DFT results

Compound & Space group & Case & Functional & Remark & Result & experiment \\
\hline
GaAl$_3$N$_4$ & C222, No. 21 & point defect V$_{\mathrm{Ga}}^{0}$, biaxially strained by -2.4% in the (110) plane ({100} in cubic notation), cell of 32 atoms, elemental reference states & DFT-LDA & doubtful: it includes the strain energy of another functional's geometry & defect formation energy 8.06 eV & - \\
Pb$_5$Se$_4$Te & C2/m, No. 12 & (110) slab, 8.2-Å-thick slab & GGA-PBEsol & - & VBM depth below vacuum 4.69 eV & - \\
In2Ga3N5 & R3m & O substituting for N (site 2 of 5), 6.67% O & r2SCAN meta-GGA & - & calculated maximum bandgap in the neighbourhood of the Fermi energy 0.422 eV; calculated energy gap between occupied and unoccupied states 0.000 eV & In2Ga3N5 (alloy, P63mc): band gap = 2.05 eV (film, optical transmission) \\
NiCu4Al5 & Cm & (010) surface, 6.1 Å film & GGA-PBEsol & - & workfunction 4.71 eV & - \\
TiSi2-type titanium digermanide & - & (100) slab, 6.3-Å-thick slab & optB88-vdW & doubtful: it includes the strain energy of another functional's geometry & surface energy γ 1.57 J/m² & - \\
SnGe$_2$Si$_9$ & Cm, No. 8 & - & PET-OMAD-S (machine-learned potential) & - & Debye temperature from elastic constants 428.6 K & - \\
Al2Cu & P-3m1 & neutral Cu-on-Al antisite, 27-atom cell & GGA-PBEsol & - & mean outward displacement of first-shell atoms from the defect site -0.037 Å; maximum change in position of a host atom 0.049 Å & - \\
Na3LiS4 & P3m1 & N substituting for S (site 4 of 8), 12.5% N & r2SCAN meta-GGA & - & net magnetic moment of the simulation cell (spin only) 1 μB; maximum spin magnetic moment on a single atom 0.485 μB & - \\
titanium dioxide(B) & - & - & GGA-PBE & - & average volume per atom 12.1 A^3/atom & TiO2 (P42/mnm): volume = 10.40 Å³/atom (diffraction) \\
ZrTiGeSi$_3$ & C2, No. 5 & (100) slab, 10.9-Å-thick slab & GGA-PBE & - & workfunction 4.00 eV & - \\
SiGe & P3m1 & P substituting for Si, 1 in 18 & rSCAN & doubtful: it includes the strain energy of another functional's geometry & substitution energy 0.32 eV & - \\
CsRbSnBr2Cl4 & I-4m2 & - & GGA-PBE & - & electron effective mass 0.54 m0 & - \\
Ga2AlAsSb2 & F222 & - & MACE-MPA-0 (machine-learned potential) & - & average volume per atom 22.4 A^3/atom & - \\
perovskite sodium zinc fluoride & - & (001) slab, 10.8-Å-thick slab & CHGNet 0.3.0+D3(BJ) (machine-learned potential) & - & surface energy γ 0.64 J/m² & - \\
In$_3$AlAsP$_2$Sb & Ima2, No. 46 & - & r2SCAN meta-GGA & - & average volume per atom 27.2 A^3/atom & - \\
Ni$_2$TiO$_4$ (nickel orthotitanate) & Fd-3m, No. 227 & - & GGA-PBEsol & - & lattice parameter a 8.267 Å & - \\
NbSTe & R3m & sheet, 3 layers & DFT-LDA & - & DOS within ~0.2 eV of E$_F$ 0.855 states/eV per atom & - \\
hcp Rh & P63/mmc & (0001) surface, 6.5 Å film & GGA-PBEsol & - & workfunction 5.40 eV & Rh (Fm-3m): work function = 4.98 eV (thermionic emission) \\
Al$_2$In$_2$Sb$_3$N & Cmm2, No. 35 & - & MACE-MPA-0 (machine-learned potential) & - & modulus of rigidity (Hill average) 15.60 GPa; VRH-averaged elastic modulus E 42.66 GPa; maximum zone-centre vibrational frequency of the computational cell 536.5 cm^-1; mixing energy relative to In$_4$Sb$_3$N and Al$_4$Sb$_3$N in the P-43m structure -10.27 meV/atom; VRH Poisson's ratio 0.368; polycrystalline longitudinal elastic wave velocity v$_l$ 3.779 km/s & - \\
GeBiSbTe₄ & Cm & - & rev-vdW-DF2 & - & formation energy from the elements -0.15 eV per atom & - \\
B3 zinc oxide & - & (110) slab, 6.5-Å-thick slab & HSE06@PBE & - & VBM depth below vacuum 7.53 eV & ZnO (P63mc): ionisation energy = 7.82 eV (photothreshold) \\
InY2AlN4 & P3m1 & (11-20) surface, 9.0 Å film & GGA-PBEsol & - & EA 2.70 eV & - \\
In$_2$GaAs$_3$ & Cc, No. 9 & - & HSEsol & - & calculated lowest direct bandgap 0.600 eV & - \\
beta-tin nitride & - & point defect Ge$_{\mathrm{N}}$ (site 1 of 2), 1/16 substitution & GGA-PBE & doubtful & net magnetic moment of the simulation cell (spin only) 0.323 μB; maximum spin magnetic moment on a single atom 0.019 μB & - \\
CsErSe₃S & Aem2 & - & GGA-PBEsol & not the ground state & formation energy from the elements -1.17 eV per atom & - \\
HfZrO$_4$ (HZO) & Pc, No. 7 & (010) slab, 10.1-Å-thick slab & SevenNet-l3i5+D3(BJ) (machine-learned potential) & - & surface energy γ 2.02 J/m² & - \\
CdSnP2 & R3m & (11-20) surface, 4.2 Å film & GGA-PBEsol & - & surface energy γ 0.46 J/m² & - \\
Ga$_4$As$_3$P & P-43m, No. 215 & point defect Si$_{\mathrm{P}}$, 1/4 substitution & SCAN & - & calculated maximum bandgap in the neighbourhood of the Fermi energy 0.786 eV; calculated energy gap between occupied and unoccupied states 0.000 eV & Ga4As3P (alloy, F-43m): band gap = 1.72 eV (film, photoluminescence) \\
W$_2$Mo$_2$Se$_7$Te & Cm, No. 8 & point defect Mo$_{\mathrm{Se}}^{0}$ (site 1 of 7), 24-atom host supercell, chemical potentials taken from the elemental phases & DFT-LDA & doubtful: it includes the strain energy of another functional's geometry & defect formation energy 5.42 eV & - \\
1T-SnSSe & - & isolated sheet, 5-layer & PBE+D3(BJ) & - & cleaving energy 0.38 J/m² & - \\
InGaSe$_2$ & P3m1, No. 156 & isolated sheet, 4-layer & PBE+D3 & - & calculated lowest direct bandgap 0.701 eV & - \\
PdMg$_3$ & Pm-3m, No. 221 & (111) slab, 9.6-Å-thick slab & DFT-LDA & doubtful: it includes the strain energy of another functional's geometry & surface energy γ 1.04 J/m² & - \\